Simulation summary

Crystal  Symmetry  Case  Theory  Remark  Result  experiment
beta-Si3N4  P63/m  (0001) surface, 7.2 Å film  LDA  -  ionization potential (IP) 5.99 eV  -
In2Ga3AlN6  P3m1  neutral Al-on-In antisite defect (Al_In) (site 1 of 2), calculated in a cell of 36 atoms  GGA-PBE  -  calculated maximum gap around the Fermi energy 0.679 eV; calculated E_LUMO − E_HOMO 0.679 eV  -
wurtzite AlSb  P63mc  (11-20) surface, 13.1 Å film  GGA-PBEsol  -  electron affinity χ 3.91 eV  AlSb (zincblende, F-43m): electron affinity = 3.65 eV
HfZr5N6  P2/m  -  GGA-PBEsol  -  density of electronic states g(E) within roughly 0.4 eV on either side of the Fermi level 0.313 states/eV per atom  -
Mg2PtO4  Imma  neutral vacant O site (Va_O) (next to 3 Mg and 1 Pt), calculated in a cell of 28 atoms  LDA  -  mean radial shift ⟨Δr⟩ of the defect's first neighbours (negative if inward) 0.007 angstrom; largest displacement of a host atom 0.185 angstrom  -
ScNbSe4  P2/m  nanosheet, 1 layer thick  rev-vdW-DF2  -  work function φ 5.88 eV  -
Al4TeSe2S  P3m1  I substituting for Se (site 2 of 2), 1 in 8  PBE+D3  doubtful: the moment doesn't fit the electron count, so bands are partly filled on this k-mesh  calculated E_LUMO − E_HOMO 0.000 eV  -
La2AlGaO6  R-3  -  GGA-PBEsol  -  ρ_calc 6.939 g/cm^3; average nearest-neighbor distance ⟨d_NN⟩ 2.016 angstrom; mean separation ⟨d⟩ between gallium and its 6 closest neighbors 1.973 angstrom; mean separation ⟨d⟩ between aluminum and its 6 closest neighbors 1.903 angstrom  -
WMoSe4  C2/m  -  PBE+D3(BJ)  -  a 26.13 angstrom; unit-cell parameter b 3.280 angstrom; c-axis lattice parameter 5.682 angstrom; ρ_calc 8.323 g/cm^3; average nearest-neighbor distance ⟨d_NN⟩ 2.531 angstrom; lattice angle β of the conventional cell 102.6 deg  -
w-aluminum nitride(10-10) surface  -  t_film = 5.4 Å  PBE0@PBE  -  calculated electronic band gap 4.45 eV  bulk AlN (2H, P63mc): band gap = 6.2 eV (direct)
zinc-blende titanium carbide(110) surface  F-43m  t_film = 14.9 Å  GGA-PBEsol  -  γ_surf 2.06 J/m2  TiC (Fm-3m): mean surface energy = 1.19 J/m² (face)
AlW2(001) surface  Fmmm  t_film = 6.5 Å  BLYP  doubtful: it includes the strain energy of another functional's geometry  γ_surf 2.83 J/m2  -
Cu2Sb-type manganese aluminum germanide(100) surface  -  t_film = 7.7 Å  GGA-PBE  -  work function φ 4.56 eV  -
GeTe  -  (100) film, about 12 Å thick, with Cd for the outermost Ge  rev-vdW-DF2  -  density of electronic states g(E) within roughly 0.2 eV on either side of the Fermi level 0.269 states/eV per atom  -
tantalum pentoxide(010) surface  Cmmm  t_film = 13.1 Å  PBE0@PBE  -  ionization potential (IP) 7.24 eV  -
TaNbN  P31m  -  r²SCAN  -  a 5.297 angstrom; c-axis lattice parameter 4.961 angstrom  -
LiInAsCl(11-20) surface  R3m  t_film = 6.3 Å  PBE+D4  -  ionization potential (IP) 5.02 eV  -
FeW7Ni2  Amm2  -  WC  -  calculated electronic band gap 0.00 eV  -
Nb2TiC3  C2/m  substitutional Si on the C site (Si_C) (site 1 of 2), substituted fraction x = 1/15  GGA-PBE  -  density of electronic states g(E) within roughly 0.4 eV on either side of the Fermi level 0.344 states/eV per atom  -
Al3N2P  Imm2  -  MACE-MPA-0 (machine-learned potential)  -  cell volume per atom 13.2 A^3/atom  -
ScCu2GaO4  P-3m1  substitutional Zn on the Ga site (Zn_Ga), substituted fraction x = 1/4  r²SCAN  -  energy of substitution 1.53 eV  -
CoO8I2  R-3  nanosheet, 1 layer thick  rev-vdW-DF2  -  average nearest-neighbor distance ⟨d_NN⟩ 1.827 angstrom; out-of-plane distance between the outermost atoms 6.497 angstrom; a 5.119 angstrom  -
Ta2Nb3N5(100) surface  C2  t_film = 10.3 Å  PET-OMat-S (machine-learned potential)  -  γ_surf 2.71 J/m2  -
Si2GeN4  Imma  -  GGA-PBEsol  -  average high-frequency dielectric constant 5.867  -
barium disulfide  Cmmm  -  GGA-PBE  -  cell volume per atom 30.8 A^3/atom  BaS2 (C2/c): volume = 29.04 Å³/atom (diffraction)
AgIn(11-20) surface  P-6m2  t_film = 7.9 Å  GGA-PBEsol  -  work function φ 4.11 eV  -
HfTiS4(010) surface  Pc  t_film = 6.2 Å  r²SCAN  -  average nearest-neighbor distance ⟨d_NN⟩ 2.349 angstrom; film thickness measured between the outermost atomic centers 5.501 angstrom; shortest nearest-neighbor distance 2.244 angstrom  -
BiSbSe2Te  R3m  -  PBE+D3(BJ)  -  cell volume per atom 28.9 A^3/atom  -
cubic gallium antimonide(110) surface  -  t_film = 11.0 Å  GGA-PBE  -  ionization potential (IP) 4.50 eV  ionisation energy = 4.91 eV ((110) face)
R-Nb2O5  C2/m  (110) surface, 3.7 Å film  MACE-MPA-0 (machine-learned potential)  -  γ_surf 0.58 J/m2  -
wurtzite MgTe  P63mc  neutral Li interstitial, 36-atom cell  LDA  doubtful  total spin magnetic moment of the cell 0.162 Bohr magnetons; maximum site-projected spin moment 0.007 Bohr magnetons  -
ZnCdO2  P-4m2  -  r²SCAN  -  calculated electronic band gap 0.37 eV  -